DFT results

compound; space group; case; theory; remark; result; experiment
AuI; P63mc; -; PBEsol+U; -; average volume per atom 32.3 Å^3/atom; AuI (P42/ncm): volume 32.48 Å³/atom (diffraction)
HgAgBrI; P3m1; -; PBE+D3(BJ); doubtful; "lattice parameter c 23.53 Å; longest Hg bond length in the first coordination shell 3.376 Å"; -
NaCl-type MnTe; -; in the CrTe lattice; PBEsol; -; "electronic DOS in a window of about ±0.2 eV centered on the Fermi energy 0.691 states/eV per atom; mean carrier speed at the Fermi energy 5.442 10⁵ m/s; spin polarization ratio near the Fermi energy -29.99 %; maximum atom-resolved spin moment 4.017 μB"; unstrained MnTe (NiAs type, P63/mmc): ordered moment 5 μB (for Mn)
Bi3Sb5; R3m; (0001)-plane biaxial strain: +1.5%, cell clamped out of plane; MACE-MPA-0+D3(BJ) (machine-learned potential); -; "strain energy E_s 3.837 meV per atom; mean in-plane normal stress in the tension-positive convention 1.267 GPa"; -
ordered Mg0.5Cd0.5Te; R3m; +1.5% equibiaxial strain in (0001); PBE; -; hole effective mass m_h* harmonically averaged over directions 0.302 m_e; -
ZrW2N3; Immm; on the lattice of ZrTi2N3; r2SCAN; -; "mean distance to the closest neighbouring atom 2.150 Å; average of the 6 shortest interatomic distances from the W site 2.162 Å"; -
KMgSb; P4/nmm; -; PBE0@PBE; -; calculated band gap E_g 2.58 eV; -
YInAlN3; I4mm; -; PBE; -; hole effective mass m_h* harmonically averaged over directions 0.282 m_e; -
AgSbSeTe; P3m1; (0001)-plane biaxial strain: +2%, cell clamped out of plane; PBE; -; lowest zone-centre optic mode frequency (negative when imaginary) 29.63 cm^-1; -
ordered Zr0.25Hf0.75N; C2/m; in the ZrTi3N4 lattice; PBEsol; -; electronic DOS in a window of about ±0.2 eV centered on the Fermi energy 0.267 states/eV per atom; -
RbKDy2S4; C2/m; -3% equibiaxial strain in (001); PBE; -; average volume per atom 25.9 Å^3/atom; -
ordered WSe0.25S1.75; Cm; -2.4% equibiaxial strain in (100); PBE+D3(BJ); -; calculated band gap E_g 0.90 eV; -
CaPbZrTiO6; Pmm2; -; MACE-MPA-0 (machine-learned potential); doubtful: it relaxed to a cell whose proportions differ from the given one's by over 8%; lowest zone-centre optic mode frequency (negative when imaginary) 55.38 cm^-1; -
Hg3SeTe2; Imm2; -; HSE06; -; calculated band gap E_g 0.00 eV; -
ordered Sn0.125Ge0.875Se; Cm; (001)-plane biaxial strain: +2.4%, cell clamped out of plane; PBE0@PBE; doubtful: the k-points may have missed a band edge, or a crossing of bands; calculated band gap E_g 2.30 eV; -
perovskite-type RbNbO3; Amm2; -1.2% [001] uniaxial strain; PBE0; -; calculated band gap E_g 4.16 eV; -
Sr2MgReO6; Fm-3m; -; PBEsol; -; calculated band gap E_g 0.00 eV; -
GeTiO4; Pmmm; -; PBE; -; calculated band gap E_g 1.37 eV; -
Ge2SbAsSe5; P3m1; -; GLLB-SC; -; conduction-band effective mass 0.41 m_e; -
ordered InSe0.75S0.25; Cm; -3% equibiaxial strain in (100); PBE+D3(BJ); -; conduction-band effective mass 0.12 m_e; -
InGaO3; R-3; -; PBE+D3(BJ); -; hole effective mass m_h* harmonically averaged over directions 1.711 m_e; -
Sr3CoNb2O9; C2; -; PBE+U; -; average volume per atom 13.4 Å^3/atom; -
ScTi3N4; Pm-3m; -; PET-OMAD-S (machine-learned potential); -; "G_Hill 180.5 GPa; polycrystalline Young's modulus (Hill) 434.5 GPa; elastic tensor component C11 549.4 GPa; elastic tensor component C12 91.58 GPa; elastic tensor component C44 153.9 GPa; Poisson's ratio (Hill) 0.203"; -
GaVC2; R3m; -; PBEsol; doubtful; heat of formation 0.47 eV per atom; -
Ba2SrIrO6; Fm-3m; -2% [001] uniaxial strain; r2SCAN; not the ground state; magnetic moment 0.30 μB per atom; -
LaTiO3; P3m1; -; MACE-MPA-0 (machine-learned potential); -; heat of formation -3.05 eV per atom; -
ZrPt2NiGe4; Pm; -2% [010] uniaxial strain; PBEsol; -; "a 5.841 Å; b lattice parameter 3.688 Å; lattice parameter c 6.084 Å; mass per unit volume 10.53 g/cm3; mean distance to the closest neighbouring atom 2.473 Å; minimum distance from Pt to its nearest neighbors 2.508 Å"; -
BaAg2O2; I41/amd; on the lattice of SrAg2O2; r2SCAN; -; "mean distance to the closest neighbouring atom 2.134 Å; average of the 2 shortest interatomic distances from the Ba site 2.479 Å"; -
YCuOS; Pmm2; pressure: 15 GPa; AM05+U; -; average volume per atom 14.7 Å^3/atom; -
InTi2S4I; P4/mmm; -; PBE; without LO-TO splitting; highest optical phonon frequency at Γ 279 cm^-1; -
HfGeO4; Cmmm; +3% biaxial strain in the (001) plane; PBE; -; average volume per atom 11.9 Å^3/atom; unstrained HfGeO4 (I41/a): volume 10.34 Å³/atom (diffraction)
Sr2AlNbO6; P4/mmm; -; r2SCAN; doubtful; hole effective mass m_h* harmonically averaged over directions 1.261 m_e; -